## YCr₂Si₂ (I4/mmm), +2% biaxial strain in the (001) plane
PBEsol results
cell volume per atom: 16.2 Å³/atom

## A15 V₃Sn, -1% biaxial strain in the (111) plane
HSE06 results
cell volume per atom: 14.8 Å³/atom
experimental value: unstrained V3Sn (Pm-3n): volume 14.99 Å³/atom (diffraction)

## In₂TeS₄ (C2/m)
BEEF-vdW results
cell volume per atom: 29.7 Å³/atom

## Y₄CNS₂ (P2/m), -0.8% biaxial strain in the (001) plane
PET-MAD-S 1.6 (machine-learned potential) results
cell volume per atom: 18.2 Å³/atom

## VRuPd₂ (P4/mmm)
r²SCAN results
cell volume per atom: 14.0 Å³/atom

## Ta₂IrGe₂ (P4/mbm)
r²SCAN results
cell volume per atom: 16.0 Å³/atom

## dicalcium germanate (Ca₂GeO₄) (P2₁/c)
PBEsol results
cell volume per atom: 13.0 Å³/atom
experimental value: Ca2GeO4 (Pnma): volume 14.46 Å³/atom (295 K, diffraction)

## LuSc₃O₆ (R3̄)
HSE06 results
cell volume per atom: 13.0 Å³/atom

## B11 TiAu (P4/nmm), +1.5% biaxial strain in the (110) plane
AM05 results
cell volume per atom: 16.7 Å³/atom
experimental value: unstrained TiAu (Pm-3m): volume 17.23 Å³/atom (diffraction)

## La3Zn2Hg4 (C2/m)
SevenNet-0 (machine-learned potential) results
cell volume per atom: 26.0 Å³/atom

## tetragonal barium molybdate(VI), -3% uniaxial strain along [100]
PET-MAD-S 1.6 (machine-learned potential) results
cell volume per atom: 16.6 Å³/atom
experimental value: unstrained BaMoO4 (I41/a): volume 16.67 Å³/atom (298 K, diffraction)

## ordered MgTe₀.₂Se₀.₈ (Immm)
r²SCAN results
cell volume per atom: 21.6 Å³/atom

## YPd2Zn (P63/mmc)
PBEsol results
cell volume per atom: 18.0 Å³/atom

## Ti₂NiAl₃ (R3̄m)
PBEsol results
cell volume per atom: 14.6 Å³/atom

## Sc₂GeO₅ (C2/c), +2% uniaxial strain along [010]
PBEsol results
cell volume per atom: 12.7 Å³/atom
experimental value: unstrained Sc2GeO5 (C2/c): volume 12.69 Å³/atom (diffraction)

## Au₃Ag₂Zn (Cmmm)
r²SCAN results
cell volume per atom: 16.9 Å³/atom

## UBiTe (P4/nmm), +2% biaxial strain in the (001) plane
r²SCAN results
cell volume per atom: 32.1 Å³/atom

## Pd₂Pt₂Cu (Cmcm)
PBEsol results
cell volume per atom: 14.1 Å³/atom

## Ti2CrPt9 (P4/mmm)
PBEsol results
cell volume per atom: 14.7 Å³/atom

## Al₂SnSe (I4̄2d)
SevenNet-0 (machine-learned potential) results
cell volume per atom: 26.2 Å³/atom

## Sc₃Ni₂Cu (P3̄m1), -1.6% biaxial strain in the (0001) plane
PBEsol results
cell volume per atom: 15.4 Å³/atom

## ordered In₀.₇₅Ga₀.₂₅P₀.₂₅As₀.₇₅ (P3m1)
PBEsol results
cell volume per atom: 26.1 Å³/atom

## wurtzite zinc telluride, +1% uniaxial strain along [11-20]
r²SCAN results
cell volume per atom: 28.7 Å³/atom
experimental value: unstrained ZnTe (P63mc): volume 27.59 Å³/atom (diffraction)

## Zr₃S (P6₃22)
SevenNet-0 (machine-learned potential) results
remark: doubtful: it relaxed to a cell whose proportions differ from the given one's by over 8%
cell volume per atom: 22.0 Å³/atom

## Mg₂HfPO₆ (R3)
PBEsol results
cell volume per atom: 11.0 Å³/atom

## Pt5Pd2Zn (I4/mmm)
PET-OMAD-S (machine-learned potential) results
cell volume per atom: 14.6 Å³/atom

## CoAuIn (Imma)
PET-OMat-S (machine-learned potential) results
cell volume per atom: 18.8 Å³/atom

## silver(I) cyanide (AgCN) (R3m)
vdW-DF-C09 results
cell volume per atom: 15.5 Å³/atom

## ordered SnSe₀.₅Te₀.₅ (Pmn2₁), +1.6% uniaxial strain along [100]
r2SCAN+rVV10 results
cell volume per atom: 30.1 Å³/atom

## W₄Mo₃ (R3̄m), -1.2% biaxial strain in the (0001) plane
EAM (force field) results
cell volume per atom: 15.7 Å³/atom

## HfTi₂Ga₄ (Immm), at 4 GPa
PBEsol results
cell volume per atom: 15.6 Å³/atom

## V₂CrIr₉ (P4/mmm)
HSE06 results
cell volume per atom: 13.7 Å³/atom